Calculated properties

When BAlAsSb [R3m] is calculated with WC, the volume per atom is 20.5 Å³/atom.
When TaSiAs [P4/nmm] is calculated with PBE, the volume per atom is 16.3 Å³/atom. As measured, TaSiAs (P4/nmm) has a volume of 16.03 Å³/atom (diffraction).
We ran GFN1-xTB (tight binding) on R8 Ge [R$\bar{3}$] (biaxial ε$_∥$ = +3%, (0001) plane) and found that its volume per atom is 23.3 Å³/atom. In the lab, unstrained Ge (Fd-3m) shows a volume of 22.64 Å³/atom (298 K, diffraction).
We ran PET-OMAD-S (machine-learned potential) on W6PdZn [P4/mmm] (-0.8% uniaxial strain along [110]) and found that its volume per atom is 15.1 Å³/atom.
When Sn3S2Se [I4/mmm] is calculated with PBEsol, the volume per atom is 24.5 Å³/atom.
We ran PBE on NaCaAlAs$_2$ [Pmmm] and found that its volume per atom is 29.3 Å³/atom.
We ran SevenNet-l3i5 (machine-learned potential) on Mg2SnSiN4 [I-4] (-2% biaxial strain in the (001) plane) and found that its volume per atom is 12.3 Å³/atom.
We ran PBE on NaBa$_2$Ta$_3$O$_{10}$ [P4/mmm] and found that its volume per atom is 15.5 Å³/atom.